First-principles data

Ta₂MoSeS₅ [Cm] / optB86b-vdW / volume: 19 Å³ per atom
Pt₃Au₂ [R3̄m] / r2SCAN / volume: 16 Å³ per atom
stannite Cu₂ZnGeS₄ / HSE06 / volume: 19 Å³ per atom
Al2SeS2 [I41md] / HSE06 / volume: 25 Å³ per atom
Sr3Ga2O6 [I4/mmm] / HSE06 / volume: 14 Å³ per atom
AuSi [Cmcm] / r2SCAN+rVV10 / volume: 21 Å³ per atom
Ho₄BS₃ [R3̄m] / r2SCAN / volume: 20 Å³ per atom
Rh₂TiGe [I4/mmm] / r2SCAN / volume: 14 Å³ per atom
Er₂Mo₂C₃ [C2/m] / r2SCAN / volume: 14 Å³ per atom [observed: volume 14.35 Å³/atom (diffraction)]
CuCo₂(PO₄)₂ [P2₁/c] / r2SCAN+U / volume: 12 Å³ per atom
CsBeSbSe₃ [Cmc2₁] / r2SCAN+rVV10 / volume: 29 Å³ per atom
Mn3Al2Ge3O12 [Ia-3d] / r2SCAN+U / volume: 11 Å³ per atom